compound	space group	theory	result	experiment
Cs2SrO2	R-3m	r2SCAN meta-GGA	computed smallest valence-to-conduction band separation at the same k-point 1.82 eV; computed E_g^SOC 1.78 eV	-
monoclinic ScVO4	C2/m	HSE06 hybrid DFT	computed smallest valence-to-conduction band separation at the same k-point 4.40 eV	ScVO4 (I41/amd): optical gap 3.49 eV (77 K, lowest band of the luminescence excitation spectrum)
MgZn4O5	P42/m	HSE06 hybrid DFT	computed smallest valence-to-conduction band separation at the same k-point 2.97 eV	Zn0.8Mg0.2O (alloy, Fm-3m): smallest direct gap 4.73 eV (film, abstract says band gap)
orthorhombic YSc2SbO7	Cmcm	HSE06 hybrid DFT	computed smallest valence-to-conduction band separation at the same k-point 5.61 eV; computed E_g^SOC 5.35 eV	-